First-principles data

r2SCAN+rVV10 gives rock-salt ZrC (Fm-3m) an average DOS within approximately ±0.2 eV of the Fermi level of 0.134 states/eV per atom, an arithmetic mean of the Voigt and Reuss shear moduli of 174.8 GPa, a Young's modulus E in the Hill approximation of 419.8 GPa, an elastic stiffness coefficient c11 of 486.2 GPa, an elastic stiffness coefficient c12 of 107.8 GPa and an elastic stiffness coefficient c44 of 165.8 GPa. As measured, it has a shear modulus of 178 GPa (B1, 300 K), a Young's modulus of 402 GPa (nanoindentation), a C11 of 472 GPa (single crystal, 298 K, carbon-deficient, ZrC0.89 to ZrC0.94), a C12 of 98.7 GPa (single crystal, 298 K, carbon-deficient, ZrC0.89 to ZrC0.94) and a C44 of 159.3 GPa (cubic, single crystal, 298 K). PBEsol predicts that AuCuSnBi (P3m1) has an average DOS within approximately ±0.2 eV of the Fermi level of 0.432 states/eV per atom and an average band velocity magnitude at E_F of 7.933 10⁵ m/s. PBE gives VAlO₃ (R-3) (remark: doubtful: the average over energy may be far from the value at the Fermi level itself, and can even change the other way) an average DOS within approximately ±0.2 eV of the Fermi level of 0.515 states/eV per atom. PBEsol predicts that TiNbMo₂ (Imm2) has a mean atomic volume of 15.9 Å³/atom. r2SCAN+D3(BJ) gives H2SeO3 (P1) (at 2 GPa) a calculated E_g (direct) of 5.080 eV. PBE predicts that ScMn₅Sn₂C₂ (I4/mmm) has a formation energy of -0.07 eV atom⁻¹. LDA predicts that MoNbSe4 (P-6m2) (-0.8% biaxial strain in the (0001) plane) has an average DOS within approximately ±0.2 eV of the Fermi level of 0.470 states/eV per atom. BLYP predicts that ordered BaHfSe₁.₅Te₁.₅ (P-6m2) has a mean atomic volume of 35.2 Å³/atom. PET-OMat-S (machine-learned potential) predicts that half-Heusler PdMnSb (F-43m) has a mean atomic volume of 20.0 Å³/atom. In experiments on PdMnSb (F-43m), the volume is 20.16 Å³/atom (diffraction). GW (G0W0@PBE) gives TiPBr (P3m1) ((0001)-plane biaxial strain: -0.5%) a calculated E_g (direct) of 1.818 eV. PBEsol predicts that a 2D sheet of Sn₂HfTe₄Se₂ has a work function Φ of 5.20 eV. PBE+D3(BJ) gives trigonal tellurium ((0001)-plane biaxial strain: -2%) a lowest zone-center optical phonon frequency (negative if imaginary) of 78.76 cm-1.